First-principles data

[r²SCAN] Hf₃TiC₂N₂ (P4mm, no. 99): mean atomic volume = 11.6 Å³ per atom
[GGA-PBEsol] Si3H (P-3m1), sheet, 1 layer (remark: doubtful: it includes the strain energy of another functional's geometry): ΔEf = 0.04 eV/atom
[PET-MAD-S 1.6 (machine-learned potential)] Ti₂CO (R-3m, no. 166), N_{C}, site fraction 1/7: substitutional energy = -1.45 eV
[r²SCAN] TaW3Ag (Cm): electronic density of states near the Fermi level (within about 0.2 eV) = 0.598 states/eV per atom
[DFT-LDA] AlBN₂ (P3m1, no. 156): mean atomic volume = 8.0 Å³ per atom
[PBE+D2] NiClBr (R3m), sheet, 1 layer: magnetization M = 0.67 μB/atom
[GGA-PBE] BC₈, atomically thin sheet, middle impurity pair: workfunction = 5.38 eV
[GGA-PBE] TiVC₂ (R-3m, no. 166), (10-10)-oriented surface, 4.3 Å thick layer: specific surface energy = 3.79 J m⁻²
[DFT-LDA] RuCoNi₂Si₈ (P2/m, no. 10), Cu_{Ni} (site 2 of 2), site fraction 1/4 (remark: doubtful: it includes the strain energy of another functional's geometry): substitutional energy = 1.70 eV
[GGA-PBEsol] NaCaHSiO₄ (P2₁, no. 4), Li_{Na}, site fraction 1/4: unit-cell parameter a = 5.375 angstrom, b lattice parameter = 6.973 angstrom, c lattice constant = 5.421 angstrom, mean dopant–neighbour distance over the 6 closest atoms = 2.343 angstrom, change in average atomic volume = -1.461 %
[r²SCAN] ZrVN₂ (P-3m1, no. 164), -4.5% biaxial strain in the (0001) plane, indexed on the ordered cell: electronic density of states near the Fermi level (within about 0.4 eV) = 0.513 states/eV per atom
[HSE06@PBE] CdI2-type GeI2 (P-3m1), sheet, 3 layers: theoretical E_gap = 2.68 eV; vs expt.: bulk GeI2 (P-3m1): band gap 2.59 eV (optical measurement)